Computed values

GGA-PBE run on InB4N5 in R3m finished: density of states within about 0.2 eV of the Fermi level = 0.201 states/eV per atom
GGA-PBE run on SnWO5 in Pm, +2.4% uniaxial strain along [100] finished: calculated smallest direct gap = 1.405 eV
GGA-PBE run on Al₃IrMn₃Sn in #187 finished: density of states within about 0.2 eV of the Fermi level = 0.683 states/eV per atom, spin polarisation near the Fermi level = -29.71 %, largest spin moment on one atom = 1.925 μB
PET-MAD-S 1.6 (machine-learned potential) run on Ge2Sb2SeSTe3 in Cm, at 2 GPa finished: volume = 28.1 Å³ per atom
LDA run on HfSi₄Ti₃ in #6 finished: density of states within about 0.2 eV of the Fermi level = 0.285 states/eV per atom
GGA-PBEsol run on As₃In₅Sb₂ in #119 (remark: without LO-TO splitting) finished: highest zone-center phonon frequency = 209 cm⁻¹
GGA-PBE run on scandium niobate in #65, under uniaxial strain of +1.5% in the [100] direction finished: lowest optical phonon at the zone centre (negative if imaginary) = -132.9 cm⁻¹
GGA-PBEsol run on Sc5C3N in P63mc, at 3 GPa finished: change in volume = -2.274 %
vdW-DF-cx run on O₆TiV₃ in #146 (remark: doubtful: it includes the strain energy of another functional's geometry) finished: formation energy = -2.68 eV per atom
GGA-PBE run on nickel(II) chloride, two-dimensional crystal, using the ZnCl₂ cell parameters (remark: without LO-TO splitting) finished: highest zone-center phonon frequency = 249 cm⁻¹
LDA run on Hf₂IrO₈V in #35 finished: volume = 11.0 Å³ per atom
GGA-PBE run on In2Ga4Se3S3, sheet, +1.5% uniaxial strain along a shortest lattice vector (remark: doubtful) finished: electron affinity = 4.07 eV
LDA run on AlInN₄Sc₂ in #119 finished: calculated band gap = 1.35 eV
GGA-PBEsol run on CdZn2SSe2 in Cm, -0.5% uniaxial strain along [100] finished: energy relative to the unstrained cell = 0.136 meV/atom, uniaxial stress, positive in tension = -0.379 GPa
GGA-PBEsol run on zirconium orthosilicate in #216 (remark: doubtful: it includes the strain energy of another functional's geometry) finished: formation energy = -3.00 eV per atom [lab value: ZrSiO4 (α, I41/amd): formation enthalpy = -2031.2 kJ/mol (298 K)]
GGA-PBE run on RuIr in P-6m2, -1.2% biaxial strain in the (0001) plane finished: density of states within about 0.2 eV of the Fermi level = 0.972 states/eV per atom, mean Fermi velocity = 5.165 10⁵ m/s, mean in-plane stress, positive in tension = -8.423 GPa
GGA-PBE run on Ag₂CdCl₆Mn in #146 finished: largest spin moment on one atom = 4.301 μB
GGA-PBE run on PbSSnTe in #160 finished: lattice constant a = 4.388 Å, lattice constant c = 21.63 Å, density = 6.707 g/cm³, mean distance to the nearest neighbour = 3.018 Å, shortest distance from Sn to its first shell of neighbours = 3.053 Å, longest distance from Sn to its first shell of neighbours = 3.114 Å
GGA-PBE run on Cu₄K₃Mo₄N₈Na in #119, at 3 GPa finished: calculated band gap = 0.00 eV
PET-MAD-S 1.6 (machine-learned potential) run on NNbO in #109, +3% isotropic strain within the (001) plane finished: volume = 13.3 Å³ per atom [lab value: unstrained NNbO (P21/c): volume = 10.65 Å³/atom (diffraction)]
GGA-PBEsol run on C₂SiTa in #160 finished: density of states within about 0.2 eV of the Fermi level = 0.386 states/eV per atom, mean Fermi velocity = 3.735 10⁵ m/s
GW (G0W0@LDA) run on C₂Cs₂Pd in #164 finished: calculated band gap = 2.35 eV
PET-OMat-S (machine-learned potential) run on Ag₃Mg in #194, using the MgCd₃ cell parameters finished: lowest optical phonon at the zone centre (negative if imaginary) = 24.31 cm⁻¹
HSE06@PBE run on B2NP in Cm, +0.75% biaxial strain in the (001) plane finished: calculated smallest direct gap = 1.979 eV